Computed values

Task: estimate the PBEsol result for NaZn2Ge2 (space group #139).
Answer: lattice constant a 4.173 Å, lattice constant c 10.71 Å, density 5.323 g/cm³, mean distance to the nearest neighbour 2.638 Å, shortest distance from Na to its first shell of neighbours 3.196 Å and longest distance from Na to its first shell of neighbours 3.395 Å

Task: estimate the PBEsol result for GeSi3 (space group #10) (biaxially strained by +0.8% in the (001) plane).
Answer: lattice constant a 6.441 Å, lattice constant b 3.909 Å, lattice constant c 6.667 Å, density 3.104 g/cm³, mean distance to the nearest neighbour 2.366 Å and shortest distance from Ge to its first shell of neighbours 2.397 Å

Q: What does PBEsol give for CuAu-ordered Ga2PAs?
A: The lattice constant a is 3.923 Å, the lattice constant c is 5.550 Å, the density is 4.769 g/cm³ and the mean distance to the nearest neighbour is 2.389 Å.

Q: What does rev-vdW-DF2 give for 2H-WS2 (space group #194)?
A: The lattice constant a is 3.170 Å, the lattice constant c is 12.40 Å, the density is 7.633 g/cm³, the mean distance to the nearest neighbour is 2.416 Å and the shortest distance from W to another atom is 2.416 Å.
When it is measured, a = 3.153, c = 12.323 Å (2H, X-ray diffraction) and the density is 7.6 g/cm³.